Simulation summary

formula & space group & system & functional & remark & result & lab value \\
\hline
CdP$_{4}$Sn$_{2}$Sr & I$\bar{4}$, #82 & - & PET-OMat-S (machine-learned potential) & - & bulk modulus K 42 GPa & - \\
HfO$_{2}$ & Pca2$_{1}$, #29 & - & r2SCAN & - & atomic volume 11.1 Å³/atom & HfO2 (P21/c): volume = 11.53 Å³/atom (diffraction) \\
Ni2In-type CaH$_{2}$ & P6$_{3}$/mmc, #194 & input structure: Cmcm, No. 63 & RPA@r²SCAN & - & ΔH$_{f}$ -0.56 eV atom⁻¹ & CaH2 (Pnma): formation enthalpy = -186.2 kJ/mol, or -0.6433 eV/atom (298 K) \\
AuCrTe$_{4}$ & P2/m, #10 & - & PET-OMat-S (machine-learned potential) & not the ground state & lowest Γ-point phonon frequency excluding acoustic modes (imaginary reported as negative) 48.23 cm⁻¹ & - \\
SSeZn$_{2}$ & P$\bar{4}$m2, #115 & under biaxial strain of +2.4% in the (001) plane, other dimensions fixed & r2SCAN & without LO-TO splitting & highest phonon wavenumber at q = 0 (without LO–TO splitting) 299 cm⁻¹ & - \\
Ag$_{2}$MgS$_{4}$Si & I$\bar{4}$, #82 & - & HSE06 & - & calculated minimum direct energy gap 3.184 eV; hole effective mass m$_{h}$* harmonically averaged over directions 1.056 m_e; modulus of rigidity (Hill average) 18.62 GPa; VRH-averaged elastic modulus E 50.56 GPa; single-crystal elastic constant C11 76.97 GPa; single-crystal elastic constant C12 49.78 GPa & - \\
MgSe$_{4}$Te$_{2}$Zn$_{5}$ & P3m1, #156 & - & PBEsol+U & - & CBM effective mass 0.13 m_e & - \\
MoRu$_{3}$Si$_{2}$ & P4/mmm, #123 & - & PET-OMAD-S (machine-learned potential) & - & lowest Γ-point phonon frequency excluding acoustic modes (imaginary reported as negative) 91.31 cm⁻¹ & - \\
In$_2$GaAlSe$_4$ & C2, #5 & - & LDA & doubtful: it includes the strain energy of another functional's geometry & ΔH$_{f}$ -0.44 eV atom⁻¹ & - \\
Bi$_{2}$SSb$_{2}$SeTe$_{4}$ & Cm, #8 & +1% [001] uniaxial strain & rVV10 & - & atomic volume 32.5 Å³/atom & - \\
Al$_{4}$As$_{2}$NP & Amm2, #38 & constrained to the Ga$_{4}$NPAs$_{2}$ lattice & r2SCAN & - & lowest Γ-point phonon frequency excluding acoustic modes (imaginary reported as negative) 71.16 cm⁻¹ & - \\
F$_{3}$Ir & R$\bar{3}$c, #167 & - & r2SCAN & - & modulus of rigidity (Hill average) 29.60 GPa; VRH-averaged elastic modulus E 77.69 GPa; single-crystal elastic constant C11 102.4 GPa; single-crystal elastic constant C12 39.37 GPa; single-crystal elastic constant C13 60.80 GPa; single-crystal elastic constant C33 97.70 GPa & - \\
AgSi$_{3}$Sr & I4mm, #107 & - & HSE06 & - & N(E) within ~0.2 eV of E$_{F}$ 0.182 states/eV per atom & - \\
Al$_{2}$As$_{4}$In$_{3}$N & Cm, #8 & - & r2SCAN & - & average In nearest-neighbor distance 2.376 Å; average Al nearest-neighbor distance 2.155 Å & - \\
Pd$_{6}$Sc$_{4}$TiV & C2/m, #12 & - & PBEsol & - & bulk modulus K 131 GPa & - \\
GaRuSr$_{2}$ & R3m, #160 & biaxially strained by -0.75% in the (0001) plane & HSE06 & without LO-TO splitting & highest phonon wavenumber at q = 0 (without LO–TO splitting) 255 cm⁻¹ & - \\
Na2V2Br5Cl & Amm2 & - & HSE06 & not the ground state; doubtful: two programs disagree under PBEsol & largest local magnetic moment (spin contribution) 2.640 Bohr magnetons & - \\
MgIn2Se4 & P-42m & - & HSE06 & without LO-TO splitting & highest phonon wavenumber at q = 0 (without LO–TO splitting) 287 cm⁻¹ & - \\
AlAs$_{2}$Ga$_{2}$P & I$\bar{4}$m2, #119 & biaxially strained by +1.6% in the (001) plane & r2SCAN & - & ε$_{⊥}$ (normal to the (001) plane) -1.431 % & - \\
AlAsIn$_{4}$P$_{4}$ & R3m, #160 & - & PET-MAD-S 1.6+D3(BJ) (machine-learned potential) & - & modulus of rigidity (Hill average) 31.36 GPa; VRH-averaged elastic modulus E 81.52 GPa; single-crystal elastic constant C11 115.7 GPa; single-crystal elastic constant C12 47.42 GPa; single-crystal elastic constant C13 38.31 GPa; single-crystal elastic constant C33 130.6 GPa & - \\
Mn$_{3}$V & Pm$\bar{3}$m, #221 & - & WC & - & atomic volume 11.1 Å³/atom & - \\
Co$_{3}$Ga$_{2}$Sr & P6/mmm, #191 & - & HSE06 & doubtful & lowest Γ-point phonon frequency excluding acoustic modes (imaginary reported as negative) 82.61 cm⁻¹ & - \\
RbNbO3 & P4mm & - & sX-LDA & - & calculated VBM–CBM gap 2.94 eV & - \\
Pb$_{3}$SeTe$_{2}$ & Immm, #71 & constrained to the Ba$_{3}$SeTe$_{2}$ lattice & HSE06 & - & calculated VBM–CBM gap 1.38 eV & - \\
MgSe$_{2}$Te$_{3}$Zn$_{4}$ & I$\bar{4}$m2, #119 & +1.2% [001] uniaxial strain & HSE06 & - & calculated minimum direct energy gap 2.047 eV; strain energy per atom 0.490 meV per atom; longitudinal stress in uniaxial tension (+) or compression (−) 0.487 GPa & - \\
rocksalt CdSe & - & at 0.5 GPa & CHGNet 0.3.0 (machine-learned potential) & - & atomic volume 24.1 Å³/atom & CdSe (P63mc) at ambient pressure: volume = 28.05 Å³/atom (diffraction) \\
PRb$_{3}$ & P6/mmm, #191 & - & LDA & - & atomic volume 49.9 Å³/atom & - \\
Ag$_{4}$BaCaSi$_{4}$ & Cmmm, #65 & - & HSE06 & - & atomic volume 20.6 Å³/atom & - \\
AsNV$_{2}$ & P6$_{3}$/mmc, #194 & - & optB88-vdW & - & ΔH$_{f}$ -0.84 eV atom⁻¹ & - \\
BrCl$_{3}$Cs$_{2}$I$_{2}$Pb$_{2}$ & Amm2, #38 & - & HSE06 & - & calculated minimum direct energy gap 2.384 eV & - \\
NaRhSSe & R3m, #160 & - & HSE06 & - & calculated minimum direct energy gap 1.935 eV & - \\
PtRh & Pmmn, #59 & - & PBEsol & - & atomic volume 14.3 Å³/atom & - \\